Simulation summary

Calculations on InSr (No. 166) (started as R-3m) with HSE yield a computed energy band gap of 0.00 eV.

As measured, unstrained Zn2BaAs2 (tetragonal ThCr2Si2-type (beta), I4/mmm) has a band gap of 0.23 eV (ceramic, four-probe dc conductivity). With HSE, we obtain for Zn2BaAs2 (No. 164) (-2% biaxial strain in the (0001) plane) a computed energy band gap of 0.71 eV.

With HSE, we obtain for double perovskite NbCoSr2O6 (No. 225) a computed energy band gap of 3.69 eV.

With DSH, we obtain for carbon dioxide (No. 167) a computed energy band gap of 12.22 eV.

With HSE, we obtain for CrRaS2 (No. 129) (spins alternating (100) planes) a computed energy band gap of 1.79 eV.

Calculations on ScAl3O6 (No. 148) with DD-r2SCANH yield a computed energy band gap of 7.58 eV.

With HSE06+D3(BJ), we obtain for Sn2HfS6 (No. 162) a computed energy band gap of 1.54 eV.

With HSEsol, we obtain for Cu2Gd2S5 (No. 84) a computed energy band gap of 0.00 eV.